Computed values

## RbO (space group Immm), (100) surface, 4.2 Å film
DFT-PBEsol results
theoretical energy band gap: 0.99 eV

## α-SnO (space group P4/nmm), sheet, 3 layers
PBE+D3(BJ) results
E_vac − E_CBM: 3.79 eV
lab value: SnO (P4/nmm): electron affinity 3.8 eV (printed film about 4 nm thick, UPS)

## Cd3SSeTe (space group Imm2), (010) surface, 8.9 Å film
revTPSS results
theoretical minimum direct energy gap: 1.304 eV

## Ag₂Ti₂SiGe (space group Pmn2₁), neutral Ti antisite on the Ag site (next to 2 Ag, 3 Ge, 1 Si and 6 Ti), 24-atom supercell, elemental reference states
DFT-PBEsol results
formation energy: -1.12 eV

## ordered W₀.₅Mo₀.₅O₃ (space group P4cc), substitutional N impurity at the O site (next to 1 W), 1-in-24 replacement
DFT-PBEsol results
total spin magnetic moment of the cell: 1 μ_B
largest local spin magnetic moment μ_spin: 0.424 μ_B

## Co₂ZrSi₂ (space group I4/mmm), substitutional Sb impurity at the Si site, 1-in-10 replacement
SCAN results
electronic density of states near the Fermi level (within about 0.4 eV): 0.501 states/eV per atom

## Pt5S2Se8 (space group P1), neutral Pt-on-Se antisite (site 8 of 8), 30-atom cell
DFT (r2SCAN) results
electronic density of states near the Fermi level (within about 0.4 eV): 0.146 states/eV per atom

## tetradymite Bi₂Te₂S, freestanding sheet, 1-layer slab
hybrid DFT (HSE06) results
theoretical energy band gap: 1.46 eV
lab value: bulk Bi2Te2S (R-3m): band gap 0.22 eV (polycrystal, from the Seebeck coefficient against temperature)